C14 CaMg2: calculated and measured properties

### C13
| source | value | notes |
|---|---|---|
| PET-OMat-S (machine-learned potential) | 16.93 GPa | calculated |
| r²SCAN | 12.8 GPa | calculated |
| lab | 15 GPa | - |

### Debye temperature
| source | value | notes |
|---|---|---|
| r²SCAN | 390 K | calculated |
| PET-OMat-S (machine-learned potential) | 306.4 K | calculated |
| lab | 426 K | from elastic constants |

### C11
| source | value | notes |
|---|---|---|
| PET-OMat-S (machine-learned potential) | 51.33 GPa | calculated |
| r²SCAN | 65.3 GPa | calculated |
| lab | 61.2 GPa | - |
| lab | 56.25 GPa | hexagonal, single crystal, 298 K, adiabatic |

### C12
| source | value | notes |
|---|---|---|
| r²SCAN | 17.7 GPa | calculated |
| PET-OMat-S (machine-learned potential) | 22.62 GPa | calculated |
| lab | 17.6 GPa | - |

### Formation energy
| source | value | notes |
|---|---|---|
| r²SCAN | -0.132 eV/atom | calculated |
| DFT-LDA | -0.132 eV/atom | calculated |
| r2SCAN+D4 | -0.136 eV/atom | calculated |
| vdW-DF2 | -0.136 eV/atom | calculated |
| MS2 | -0.116 eV/atom | calculated |
| HSE | -0.128 eV/atom | calculated |
| PBE0 | -0.122 eV/atom | calculated |
| RPBE | -0.119 eV/atom | calculated |
| r2SCAN+D3 | -0.13 eV/atom | calculated |
| optB86b-vdW | -0.137 eV/atom | calculated |
| rVV10 | -0.122 eV/atom | calculated |
| GGA-PBEsol | -0.12 eV/atom | calculated |
| AM05 | -0.118 eV/atom | calculated |
| GGA-PBE | -0.124 eV/atom | calculated |
| lab | -39.4 kJ/mol, or -0.136 eV per atom | formation enthalpy, by acid solution calorimetry |
| lab | -40.2 kJ/mol, or -0.139 eV/atom | formation enthalpy, Laves phase, 298 K, Sn solution calorimetry |
| lab | -9.7 kcal/mol, or -0.14 eV/atom | formation enthalpy, 298 K |
| lab | -40.18 kJ/mol, or -0.1388 eV/atom | formation enthalpy, calorimetry |

### C33
| source | value | notes |
|---|---|---|
| PET-OMat-S (machine-learned potential) | 49.91 GPa | calculated |
| r²SCAN | 70 GPa | calculated |
| lab | 65.5 GPa | single crystal, single-crystal measurement |
| lab | 61.63 GPa | hexagonal, single crystal, 298 K, adiabatic |